DFT results

1. SrTlO2Br (010) surface (P2_1/m, monoclinic), 4.4 Å film: HSE06 hybrid DFT computed VBM–CBM gap 3.96 eV
2. VNi5 (110) surface (C2/m, monoclinic), 6.3 Å film: HSE06 hybrid DFT computed VBM–CBM gap 0.00 eV
3. Ag2Cr2TiSe6 (P-31m, trigonal): HSE06 hybrid DFT (remark: doubtful) computed VBM–CBM gap 0.61 eV
4. MgCdZn2Te4 (R3m), (11-20) surface, 11.0 Å film: DFT (PBEsol) computed VBM–CBM gap 1.69 eV
5. Hf3Zr2C5 (I4/mmm), (110) surface, 6.9 Å film: HISS computed VBM–CBM gap 0.00 eV
6. ordered Sn0.25Ge0.5Si0.25C (I-4, tetragonal): HSE12 computed VBM–CBM gap 2.63 eV
7. Ta3W3Mo2 (010) surface (Immm, orthorhombic), 11.3 Å film: r2SCAN meta-GGA computed VBM–CBM gap 0.00 eV
8. Ag4Cu (R-3m): HSE06 hybrid DFT computed VBM–CBM gap 0.00 eV
9. Ca3N2 (11-20) surface (P-3m1, trigonal), 11.5 Å film: MVS computed VBM–CBM gap 1.31 eV; vs expt.: bulk Ca3N2 (α, anti-bixbyite, Ia-3): band gap 1.55 eV
10. CdS (R3m, rhombohedral): HSE06 hybrid DFT computed VBM–CBM gap 2.16 eV; vs expt.: CdS (hexagonal, P63mc): band gap 2.42 eV
11. VPd (100) surface (P4/nmm, tetragonal), 18.3 Å film: r2SCAN meta-GGA computed VBM–CBM gap 0.00 eV
12. Nb2CuSi2 (100) surface (Immm, orthorhombic), 7.3 Å film: r2SCAN meta-GGA computed VBM–CBM gap 0.00 eV
13. MgRh2 (P63/mmc): HSE06 hybrid DFT computed VBM–CBM gap 0.00 eV
14. PtTe (P6_3/mmc, hexagonal): LDA (VWN) computed VBM–CBM gap 0.00 eV; vs expt.: PtTe (R-3m): band gap 0 eV (a metal, no gap)
15. ordered InAs0.25Sb0.75 (I-42m, tetragonal): HSE12 computed VBM–CBM gap 0.43 eV
16. ordered In0.6Al0.4P0.6As0.4 (100) surface (Imm2, orthorhombic), 4.1 Å film: HSE06 hybrid DFT computed VBM–CBM gap 2.31 eV